Calculated properties

At the r2SCAN+D3 level, perovskite KCoF3 (space group Pm-3m, No. 221) (remark: without LO-TO splitting) shows a highest optical phonon frequency at Γ of 450 cm-1. Measurements on KCoF3 (Pm-3m) find a highest zone-centre phonon of 422.9 cm⁻¹ (infrared reflectivity fit).
According to LAK, Ag7PbP3S12 (space group P21/c) (remark: it relaxed far from the starting structure) has a calculated direct gap E_g^dir of 2.39 eV.
At the PBE0 level, orthorhombic Be1 Br2 (space group Ibam, No. 72) shows a calculated electronic band gap of 7.14 eV.
According to PBE+D3, rock-salt PbTe (space group Fm-3m) has an orientation-averaged shear modulus G of 26.6 GPa, an E (polycrystalline average) of 66.2 GPa, an aggregate Poisson's ratio of 0.242, an elastic tensor component C11 of 124 GPa, an elastic tensor component C12 of 2.0 GPa and an elastic tensor component C13 of 2.0 GPa. In the lab, PbTe (Fm-3m) shows a shear modulus of 22 GPa (cubic, polycrystal, 293 K, isotropic average from single-crystal data), a Young's modulus of 58 GPa, a Poisson's ratio of 0.27 (cubic, 293 K, polycrystal average from single-crystal data), a C11 of 107.2 GPa (altaite, 298 K) and a C12 of 7.64 GPa (single crystal, 303.2 K).
At the PBEsol level, hexagonal Fe2 O9 Se3 (space group P6_3/m, No. 176) shows an enthalpy of formation of -0.95 eV per atom. As measured, Fe2 O9 Se3 (phase not stated) has a formation enthalpy of -1706.2 kJ/mol (298 K).
According to HSE06+D3, rock-salt CeN has a volume per atom of 16.7 Å³/atom. Experimentally, CeN (Fm-3m) has a volume of 15.73 Å³/atom (diffraction).
At the PBE0 level, cubic SrF2 (space group Fm-3m) (on the r2SCAN structure) shows a calculated direct gap E_g^dir of 9.89 eV.
According to BLYP, rhombohedral In1 Na1 Se2 (space group R-3m, No. 166) has an enthalpy of formation of -0.81 eV per atom.
According to optB86b-vdW, CsBiGeS4 (space group P21/c) has a unit-cell edge length a of 6.552 Å, a b-axis length of 6.833 Å, a length of lattice vector c of 18.961 Å and a unit cell parameter beta of 111.59 degrees.
According to PBEsol, A15 V3Ga has a volume per atom of 13.2 Å³/atom.
According to BLYP, 6H-B phase of Ba3NiSb2O9 has a volume per atom of 15.0 Å³/atom. Measurements on it find a volume of 14.15 Å³/atom (diffraction).
At the r2SCAN+rVV10 level, cubic O8 Te3 Zr1 (space group Ia-3, No. 206) shows a unit-cell edge length a of 11.238 Å. Experiment gives O8 Te3 Zr1 (Ia-3) a = 11.308 Å (293 K, diffraction).
At the SCAN level, CaWO4 (space group I41/a) shows a B_0 of 93 GPa. Experimentally, CaWO4 (I41/a) has a bulk modulus of 77 GPa (scheelite, powder, high-pressure X-ray diffraction).
According to vdW-DF3-opt2, L21 Pd2TiIn has a magnetization M of 0.00 Bohr magnetons per atom.
According to rev-vdW-DF2, OsO2 (space group P42/mnm) has an enthalpy of formation of -1.04 eV per atom. When OsO2 (P42/mnm) is measured, the formation enthalpy is -294.7 kJ/mol (298 K, Kubaschewski thermochemical tables).
At the MS2 level, orthorhombic Cd1 Cs1 Se3 Sm1 (space group Cmcm, No. 63) shows an enthalpy of formation of -1.44 eV per atom.